First-principles data

Compound  Symmetry  Case  Functional  Remark  Result  lab value
O4ScTa  I4_1/a, tetragonal  -  DFT-PBE  -  mean atomic volume 11.2 Å³ per atom  -
KNb2O6Rb  Amm2, orthorhombic  N(O) (site 4 of 4), N doping level: 8.33%  DFT-PBEsol  -  average distance from the dopant site to its 2 nearest neighbors 2.009 angstrom; relative change in volume per atom 17.58 %  -
TiPtSi2  Pmc21  (010) surface, 14.0 Å film  DFT-PBE  -  E_vac − EF 4.76 eV  -
alpha-GeSe  Pnma, orthorhombic  2D sheet, 4 ML  rVV10  -  cleavage energy 0.49 J/m2  -
rutile ZnF2  P42/mnm  -  DFT-PBE  -  mean atomic volume 12.2 Å³ per atom  volume 11.55 Å³/atom (diffraction)
Rh2Sn  Pnma  Ga substituting for Sn, 1 in 8  DFT-r2SCAN  doubtful: it includes the strain energy of another functional's geometry  energy of substitution -0.25 eV  -
Cd2S2SeZn  Imm2, orthorhombic  (010)-oriented surface, 6.1 Å thick film  PBEsol+D3(BJ)  -  IP 5.57 eV  -
PtPdSi  F-43m  -  DFT-PBEsol  doubtful: it includes the strain energy of another functional's geometry  formation enthalpy -0.72 eV per atom  -